Computed values

BaLa2In2S7 (Pbam)
functional: vdW-DF3-opt2
unit-cell edge length a: 11.558 angstrom
lattice parameter b: 12.355 angstrom
cell parameter along the c axis: 4.065 angstrom

HfGeO4 (I41/a)
functional: RPBE
unit-cell edge length a: 4.931 angstrom
cell parameter along the c axis: 10.760 angstrom
experiment: a = 4.862, c = 10.497 Å

alpha-Sn2Hg3K2S8
functional: r2SCAN+D4
unit-cell edge length a: 19.656 angstrom
lattice parameter b: 9.982 angstrom
cell parameter along the c axis: 8.411 angstrom
experiment: a = 19.563, b = 9.853, c = 8.467 Å (293 K, diffraction, on the paper's own axes)

BaFeF4 (Cmc21)
functional: HSE06+D3
unit-cell edge length a: 4.259 angstrom
lattice parameter b: 14.867 angstrom
cell parameter along the c axis: 5.709 angstrom
experiment: a = 4.24 Å (on the paper's own axes)

Bi2Ca (Cmcm, No. 63)
functional: HSEsol
unit-cell edge length a: 4.734 angstrom
lattice parameter b: 16.895 angstrom
cell parameter along the c axis: 4.485 angstrom
experiment: a = 4.697, b = 17.069, c = 4.613 Å (diffraction, on the paper's own axes)

CrSc3O6 (R-3, No. 148)
functional: rVV10
unit-cell edge length a: 8.853 angstrom
cell parameter along the c axis: 10.295 angstrom
experiment: a = 8.82, c = 10.22 Å

rock-salt europium(II) sulfide (Fm-3m, No. 225)
functional: rVV10
unit-cell edge length a: 5.848 angstrom
experiment: a = 5.96 Å (NaCl type)

eta-AuSn4 (Ccce)
functional: OFR2
unit-cell edge length a: 6.490 angstrom
lattice parameter b: 11.787 angstrom
cell parameter along the c axis: 6.478 angstrom
experiment: a = 6.516 Å (298 K, Bond X-ray diffractometry, on the paper's own axes)

ZnCs2Ge3Te8 (P2_12_12_1, No. 19)
functional: PBE0
unit-cell edge length a: 8.262 angstrom
lattice parameter b: 14.067 angstrom
cell parameter along the c axis: 18.981 angstrom
experiment: a = 8.134, b = 13.114, c = 18.826 Å (293 K, diffraction, on the paper's own axes)

CsCl-type RhHo
functional: GGA-PBE
unit-cell edge length a: 3.410 angstrom
experiment: a = 3.377 Å (CsCl type, 298 K)

inverse spinel iron orthotitanate (Imma, No. 74)
functional: revPBE
unit-cell edge length a: 5.919 angstrom
lattice parameter b: 6.055 angstrom
cell parameter along the c axis: 8.664 angstrom

titanium aluminum carbide 312 (P6_3/mmc, No. 194)
functional: r2SCAN0
unit-cell edge length a: 3.051 angstrom
cell parameter along the c axis: 18.505 angstrom
experiment: a = 3.079, c = 18.589 Å (polycrystal, Rietveld refinement)